Compound	Symmetry	Case	Method	Remark	Result	measured
ordered W0.5Mo0.5S2	-	2D form	GGA-PBE	-	calculated bandgap energy 1.70 eV	-
L12 LaPb3	Pm-3m	+2% biaxial strain in the (001) plane, other dimensions held	r2SCAN+SOC	-	density of electronic states g(E) within roughly 0.2 eV on either side of the Fermi level 0.674 states/eV per atom; average in-plane stress (σxx + σyy)/2 (tensile > 0) 1.967 GPa	-
lithium gallium iridium oxide (LiGaIr4O8)	F-43m	-	GGA-PBE	-	volume per atom 11.7 Å^3/atom	-
Pt3 Si1 Sn1 Zn3	Amm2	-	GGA-PBE	-	volume per atom 16.0 Å^3/atom	-
copper fluoride (CuF)	P63mc	-	AM05	-	lowest Γ-point phonon frequency excluding acoustic modes (imaginary reported as negative) 30.82 cm^-1	-
ordered Sn0.5Si0.5O2	C2	-	WC	-	calculated bandgap energy 3.01 eV	-
AlPSe2Te2	-	sheet, on the lattice of AlVSe2Te2	HSEsol	-	calculated bandgap energy 0.00 eV	-
manganese telluride (MnTe)	P63/mmc	+4.5% [11-20]/[0001] shear strain	GGA-PBEsol	doubtful	density of electronic states g(E) within roughly 0.2 eV on either side of the Fermi level 0.350 states/eV per atom	-
h-BN	P63/mmc	+0.5% (0001) biaxial strain	TPSS	-	conduction-band effective mass 0.52 m₀	-
Al1 As1 Ga3 N3	P3m1	-	r²SCAN	-	volume per atom 13.7 Å^3/atom	-
calcium titanium oxide (CaTiO3)	P4mm	-	GGA-PBEsol	doubtful	lattice constant c 4.003 Å; mean Ca-site bond distance (CN = 12) 2.767 Å	-
ordered Si0.5Ge0.5	Cc	-	r²SCAN	doubtful: it includes the strain energy of another functional's geometry	E_f 0.02 eV/atom	-
1T-SnSe2	P-3m1	-1.5% uniaxial strain along [1-100]	DFT-LDA	-	lowest Γ-point phonon frequency excluding acoustic modes (imaginary reported as negative) 127.7 cm^-1	-
Ru3NiRh2Al6	Cmmm	-	TPSS	doubtful: it includes the strain energy of another functional's geometry	E_f -0.83 eV/atom	-
S1 Se1 Sn1	-	2D form	DFT-LDA	-	in-plane ⟨Y2D⟩ 67.92 N/m	-
rock salt SrS	-	-	GLLB-SC	-	calculated bandgap energy 4.87 eV	band gap = 4.1 eV
CuAu-ordered In0.5Ga0.5Sb	-	under biaxial strain of +2% in the (001) plane, other dimensions fixed	DFT-LDA	-	lowest Γ-point phonon frequency excluding acoustic modes (imaginary reported as negative) 44.47 cm^-1	-
Hf-Mo compound HfMo	Cmmm	-	GGA-PBEsol	doubtful: it includes the strain energy of another functional's geometry	E_f 0.10 eV/atom	-
ordered Ge0.25Si0.75C	P3m1	uniaxial [0001] strain of +0.75%	GLLB-SC	-	conduction-band effective mass 0.37 m₀	-
scandium gallium aluminum nitride (Sc3Ga2AlN6)	Cm	+1.6% (100) biaxial strain	GGA-PBE	-	calculated lowest direct band-gap energy E_dir 2.254 eV	-
C6 Si5 Sn1	P3m1	[11-20] axis strained by +3%, remaining dimensions unchanged	DFT-LDA	-	calculated lowest direct band-gap energy E_dir 2.476 eV	-
S2 Se2 Ta1 W1	P3m1	under biaxial strain of -4.5% in the (0001) plane, other dimensions fixed	DFT-LDA	-	density of electronic states g(E) within roughly 0.2 eV on either side of the Fermi level 0.520 states/eV per atom	-
magnesium cadmium copper oxide (MgCd2CuO4)	Amm2	-	DFT-LDA	doubtful: it includes the strain energy of another functional's geometry	E_f -1.44 eV/atom	-
InN	F-43m	-	GGA-PBE	-	volume per atom 16.1 Å^3/atom	InN (P63mc): volume = 15.39 Å³/atom (diffraction)
tin oxide (SnO)	-	2D form, +0.5% equibiaxial in-plane strain	HSE	-	calculated lowest direct band-gap energy E_dir 3.790 eV	-
Ba2TiVS6	P-3m1	-	GGA-PBEsol	-	lattice parameter a 6.661 Å; lattice constant c 5.574 Å; ρ 4.386 g/cc; mean nearest-neighbour (NN) spacing 2.562 Å; shortest bond length from Ba to its first coordination sphere 3.331 Å; distance from barium to the furthest atom in its first coordination sphere 3.421 Å	-
ordered Hf0.4Zr0.6S2	-	2D form, +2.4% equibiaxial in-plane strain	GGA-PBE	-	calculated lowest direct band-gap energy E_dir 1.459 eV	-
InBAsBi	R3m	on the lattice of InBAsSb	r²SCAN	-	mean nearest-neighbour (NN) spacing 2.263 Å; mean Bi-site bond distance (CN = 3) 2.430 Å	-
YN	Fm-3m	on the lattice of ScN	PBEsol+SOC	doubtful	density of electronic states g(E) within roughly 0.2 eV on either side of the Fermi level 0.047 states/eV per atom	-
cadmium zinc telluride (CdZn5Te6)	P3m1	-	PET-OMAD-S (machine-learned potential)	-	volume per atom 29.0 Å^3/atom	-
B2 La1 O6 Sc1	R-3	-	SCAN	-	calculated lowest direct band-gap energy E_dir 5.323 eV	-
rhombohedral perovskite KNbO3	-	uniaxial [0001] strain of -1%	DFT-LDA	-	strain energy per atom 0.865 meV atom⁻¹; uniaxial stress (tension positive) -2.240 GPa	-